Calculated properties

crystal & space group & system & functional & remark & volume [Å³ per atom] & experimental value \\
\hline
Cr3Au5 & Cmmm & at 6 GPa & HSE06 & not the ground state & 16.6 & - \\
antifluorite magnesium germanide & - & - & HSE06 & - & 21.6 & - \\
BaCrF$_6$ & Fm-3m, no. 225 & spins up-up-down & GGA-PBEsol & - & 21.0 & BaCrF6 (R-3m): volume = 13.83 Å³/atom (diffraction) \\
ThTlAuSe$_3$ & Cmcm, no. 63 & - & MACE-MPA-0 (machine-learned potential) & - & 28.9 & - \\
Co$_2$Cu$_2$Al$_3$ & I4mm, no. 107 & - & HSE06 & doubtful & 12.5 & - \\
CaIrGaSn & Cmc21 & - & GGA-PBEsol & - & 20.2 & - \\
Nb$_2$Co$_3$Al & P4/mmm, no. 123 & - & GGA-PBEsol & - & 12.9 & - \\
ordered SnSe$_{0.5}$Te$_{0.5}$ & Pmn2$_1$, no. 31 & +2.4% uniaxial strain along [100] & r2SCAN+rVV10 & - & 30.2 & - \\